Calculated properties

At the DFT (r2SCAN) level, LiPrSn (space group P63mc) shows a pressure coefficient of the highest-frequency mode of 8.8 cm-1/GPa, a Grüneisen constant of the highest-frequency vibration of 1.12, a minimum mode Grüneisen parameter γ_min (ω ≥ 50 cm-1) of 0.5 and a bulk modulus of 51 GPa.

At the r2SCAN+rVV10 level, GeSe3Si (space group C2/m) shows a pressure coefficient of the highest-frequency mode of 1.8 cm-1/GPa, a Grüneisen constant of the highest-frequency vibration of 0.08, a minimum mode Grüneisen parameter γ_min (ω ≥ 50 cm-1) of -0.2 and a bulk modulus of 21 GPa.

At the DFT (r2SCAN) level, BaHf(AsO4)2 (space group C2/m) shows a pressure coefficient of the highest-frequency mode of 1.1 cm-1/GPa, a Grüneisen constant of the highest-frequency vibration of 0.05, a minimum mode Grüneisen parameter γ_min (ω ≥ 50 cm-1) of -0.8 and a bulk modulus of 44 GPa.

According to DFT (r2SCAN), triclinic CaGe2O5 has a pressure coefficient of the highest-frequency mode of 6.3 cm-1/GPa, a Grüneisen constant of the highest-frequency vibration of 0.91 and a bulk modulus of 125 GPa.

At the DFT (r2SCAN) level, beta-O2Re shows a pressure coefficient of the highest-frequency mode of 4.6 cm-1/GPa, a Grüneisen constant of the highest-frequency vibration of 1.66, a minimum mode Grüneisen parameter γ_min (ω ≥ 50 cm-1) of -0.16 and a bulk modulus of 291 GPa.

At the r2SCAN+rVV10 level, Mg3Se2S (space group Cc) shows a pressure coefficient of the highest-frequency mode of 10.3 cm-1/GPa, a Grüneisen constant of the highest-frequency vibration of 1.65, a minimum mode Grüneisen parameter γ_min (ω ≥ 50 cm-1) of -1.8 and a bulk modulus of 54 GPa.

At the r2SCAN+U level, MnPO4 (space group Pnma) shows a pressure coefficient of the highest-frequency mode of 5.1 cm-1/GPa, a Grüneisen constant of the highest-frequency vibration of 0.21, a minimum mode Grüneisen parameter γ_min (ω ≥ 50 cm-1) of -1.66 and a bulk modulus of 49 GPa.

At the DFT (r2SCAN) level, B2 MgRh shows a pressure coefficient of the highest-frequency mode of 3.8 cm-1/GPa, a Grüneisen constant of the highest-frequency vibration of 1.70, a minimum mode Grüneisen parameter γ_min (ω ≥ 50 cm-1) of 1.7 and a bulk modulus of 128 GPa.

According to DFT (r2SCAN), 2H-CuO2Sc has a pressure coefficient of the highest-frequency mode of 5.9 cm-1/GPa, a Grüneisen constant of the highest-frequency vibration of 1.13, a minimum mode Grüneisen parameter γ_min (ω ≥ 50 cm-1) of -3.7 and a bulk modulus of 143 GPa.

According to r2SCAN+rVV10, GaSb has a pressure coefficient of the highest-frequency mode of 4.9 cm-1/GPa, a Grüneisen constant of the highest-frequency vibration of 1.21, a minimum mode Grüneisen parameter γ_min (ω ≥ 50 cm-1) of 1.21 and a bulk modulus of 56 GPa. When GaSb (F-43m) is measured, the bulk modulus is 57 GPa.

According to DFT (r2SCAN), BiO6SbSr (space group P-31c) has a pressure coefficient of the highest-frequency mode of 5.4 cm-1/GPa, a Grüneisen constant of the highest-frequency vibration of 0.68, a minimum mode Grüneisen parameter γ_min (ω ≥ 50 cm-1) of -0.73 and a bulk modulus of 81 GPa.

At the r2SCAN+rVV10 level, S3SeW2 (space group Pm) shows a pressure coefficient of the highest-frequency mode of 2.7 cm-1/GPa, a Grüneisen constant of the highest-frequency vibration of 0.24, a minimum mode Grüneisen parameter γ_min (ω ≥ 50 cm-1) of 0.1 and a bulk modulus of 38 GPa.